Computed values

Within PBEsol, ordered Mo0.5W0.5 [Cmmm] is found to have an electronic DOS in a window of about ±0.2 eV centered on the Fermi energy of 0.534 states/eV per atom and an average vF of 7.762 10⁵ m/s. Within r2SCAN, a sheet of TaSSe (+4% biaxial strain in its plane) is found to have an electronic DOS in a window of about ±0.2 eV centered on the Fermi energy of 0.872 states/eV per atom, a strain energy Es of 48.19 meV per atom and a mean in-plane stress (σxx + σyy)/2 (negative in compression) of 5.298 N/m. Lu2AuAlSe5 [P3m1] was studied in LDA, where its electronic DOS in a window of about ±0.2 eV centered on the Fermi energy equals 0.165 states/eV per atom. alpha-ZrSi [Pnma] (on the lattice of ZrGe) was studied in revTPSS, where its electronic DOS in a window of about ±0.2 eV centered on the Fermi energy equals 0.254 states/eV per atom. BiI [F-43m] was studied in PBE+D3(BJ), where its electronic DOS in a window of about ±0.2 eV centered on the Fermi energy equals 1.221 states/eV per atom, its average vF equals 3.570 10⁵ m/s and its energy difference ΔE with respect to the C2/m phase equals 931.1 meV per atom. HfTaNb2N4 [C2/m] (ε_[100] = +2%, uniaxial) was studied in PBE, where its electronic DOS in a window of about ±0.2 eV centered on the Fermi energy equals 0.307 states/eV per atom, its strain energy Es equals 3.761 meV per atom and its σ_uniaxial (tensile > 0) equals 5.552 GPa. Within PBE, cubic CaVO3 is found to have an electronic DOS in a window of about ±0.2 eV centered on the Fermi energy of 0.319 states/eV per atom and a spin polarization around the Fermi energy of 17.01 %. Within PBEsol, Pb2SnRuO6 [P4/mmm] (remark: doubtful) is found to have an electronic DOS in a window of about ±0.2 eV centered on the Fermi energy of 0.357 states/eV per atom and a largest on-site spin moment of 0.788 μB. Within PBEsol, MoAs [I41md] is found to have an electronic DOS in a window of about ±0.2 eV centered on the Fermi energy of 0.702 states/eV per atom, an average vF of 3.477 10⁵ m/s, a shear modulus (VRH average) of 90.73 GPa, a Young's modulus E in the Hill approximation of 237.1 GPa, a C11 of 323.5 GPa and a C12 of 171.2 GPa. Within PBEsol, NbWMo2 [Cmm2] is found to have an electronic DOS in a window of about ±0.2 eV centered on the Fermi energy of 0.481 states/eV per atom and an average vF of 6.866 10⁵ m/s. Within r2SCAN, B2 MgDy is found to have an electronic DOS in a window of about ±0.2 eV centered on the Fermi energy of 2.881 states/eV per atom, an average vF of 1.402 10⁵ m/s, a spin polarization around the Fermi energy of -65.05 % and a largest on-site spin moment of 4.568 μB. As measured, it has an ordered moment of 6 μB (powder, for Dy, neutron diffraction). Mo2Re [Fmmm] (-1% biaxial strain in the (001) plane) was studied in PBEsol, where its electronic DOS in a window of about ±0.2 eV centered on the Fermi energy equals 0.866 states/eV per atom, its average vF equals 6.619 10⁵ m/s, its strain energy Es equals 4.948 meV per atom and its average in-plane stress (σxx + σyy)/2 (tensile > 0) equals -5.239 GPa. Within LDA, CSi7 [R3m] is found to have an electronic DOS in a window of about ±0.2 eV centered on the Fermi energy of 0.083 states/eV per atom. Within LDA (VWN), GeCdS2 [P4/mmm] is found to have an electronic DOS in a window of about ±0.2 eV centered on the Fermi energy of 0.084 states/eV per atom. CoFe [Pm-3m] was studied in WC, where its electronic DOS in a window of about ±0.2 eV centered on the Fermi energy equals 0.745 states/eV per atom, its average vF equals 3.390 10⁵ m/s, its spin polarization around the Fermi energy equals -61.99 % and its largest on-site spin moment equals 2.708 μB. As measured, CoFe (Pm-3m) has an ordered moment of 2.9 μB (for Fe, ordered alloy, neutron diffraction and magnetometer). Ru2RhCo [P2/m] (sheared by +2.25% between the [100] and [010] axes) was studied in LDA, where its electronic DOS in a window of about ±0.2 eV centered on the Fermi energy equals 1.128 states/eV per atom, its average vF equals 4.610 10⁵ m/s, its strain energy Es equals 4.191 meV per atom and its shear stress σs equals 4.810 GPa. Co2Ni2SiGe3 [Pm] was studied in AM05, where its electronic DOS in a window of about ±0.2 eV centered on the Fermi energy equals 0.379 states/eV per atom. PtPdSi2 [P21/m] (+2.25% shear strain between [010] and [001]) was studied in PBE, where its electronic DOS in a window of about ±0.2 eV centered on the Fermi energy equals 0.254 states/eV per atom, its strain energy Es equals 1.955 meV per atom and its shear stress σs equals 1.817 GPa. Within PBE+SOC, SnAl2 [Immm] (biaxially strained by +1.6% in the (010) plane, cell otherwise fixed) is found to have an electronic DOS in a window of about ±0.2 eV centered on the Fermi energy of 0.460 states/eV per atom and an average vF of 13.67 10⁵ m/s. Within LDA (VWN), Co2HfSi2 [I4/mmm] ((001) biaxial strain, ε = +1.2%) is found to have an electronic DOS in a window of about ±0.2 eV centered on the Fermi energy of 0.569 states/eV per atom. NbWCN [Pmm2] (+1.5% shear strain between [001] and [010]) was studied in PBE, where its electronic DOS in a window of about ±0.2 eV centered on the Fermi energy equals 0.116 states/eV per atom, its strain energy Es equals 1.634 meV per atom and its shear stress σs equals 3.155 GPa. Within LDA, NbMo [Cmmm] is found to have an electronic DOS in a window of about ±0.2 eV centered on the Fermi energy of 0.588 states/eV per atom and an average vF of 8.172 10⁵ m/s. Within PBE, TaVCN [R3m] is found to have an electronic DOS in a window of about ±0.2 eV centered on the Fermi energy of 0.434 states/eV per atom and an average vF of 4.626 10⁵ m/s. NaCuB2Te4 [I422] (at 4 gigapascals) was studied in vdW-DF, where its electronic DOS in a window of about ±0.2 eV centered on the Fermi energy equals 0.101 states/eV per atom.